## intermetallic Ba₃Pt₄Zn₄ (space group I4̄3m)
DFT-r2SCAN results
energy of formation: -0.70 eV/atom

## barium nickel rhenium oxide (Ba₂NiReO₆) (space group Fm3̄m)
r2SCAN+U results
energy of formation: -2.40 eV/atom

## potassium zinc plutonium sulfide (KZnPuS₃) (space group Cmcm)
r2SCAN+rVV10 results
energy of formation: -1.61 eV/atom

## silver copper tin fluoride (AgCuSnF₆) (space group P3̄1c)
DFT-r2SCAN results
energy of formation: -1.99 eV/atom

## barium copper silver phosphide (Ba₃Cu₁₇AgP₆) (space group C2/m)
DFT-r2SCAN results
energy of formation: -0.38 eV/atom

## neodymium boride (NdB₄) (space group P4/mbm)
DFT-r2SCAN results
energy of formation: -0.63 eV/atom
measured: formation enthalpy = -266 kJ/mol (give or take 0.016, at 298 K)

## lanthanum beryllium germanide (LaBeGe₂) (space group Cmcm)
DFT-r2SCAN results
energy of formation: -0.56 eV/atom

## intermetallic Fe₅Pt (space group P4/mmm)
DFT-r2SCAN results
energy of formation: -0.13 eV/atom